PBE gives tetragonal K4NaCl5 (space group I4/m, tetragonal) (4 GPa) (remark: without LO-TO splitting) a highest zone-center phonon frequency of 214 cm-1. LDA gives Cd2ZnS2Se (space group I-4m2) (+1% biaxial strain in the (001) plane, other dimensions held) (remark: without LO-TO splitting) a highest zone-center phonon frequency of 300 cm-1. PBEsol predicts that chalcopyrite AgGaS2 (space group I-42d) (started as I-42d) (remark: without LO-TO splitting) has a highest zone-center phonon frequency of 350 cm-1. In the lab, it shows a highest zone-centre phonon of 368 cm⁻¹ (a transverse E mode). PET-OMAD-S (machine-learned potential) predicts that orthorhombic InAl2P2As (space group Imm2, orthorhombic) (remark: without LO-TO splitting) has a highest zone-center phonon frequency of 426 cm-1. PET-OMat-S (machine-learned potential) predicts that In6NBr3 (space group Fm-3m) (remark: without LO-TO splitting) has a highest zone-center phonon frequency of 135 cm-1. PBEsol gives orthorhombic GaB2N3 (space group Imm2, orthorhombic) ((001) biaxial strain, ε = +1.6%) (remark: without LO-TO splitting) a highest zone-center phonon frequency of 934 cm-1. PBEsol gives cubic LiMgPtSn (space group F-43m, cubic) (remark: without LO-TO splitting) a highest zone-center phonon frequency of 346 cm-1. PBEsol predicts that trigonal AlBN2 (space group P3m1, trigonal) (remark: without LO-TO splitting) has a highest zone-center phonon frequency of 1020 cm-1.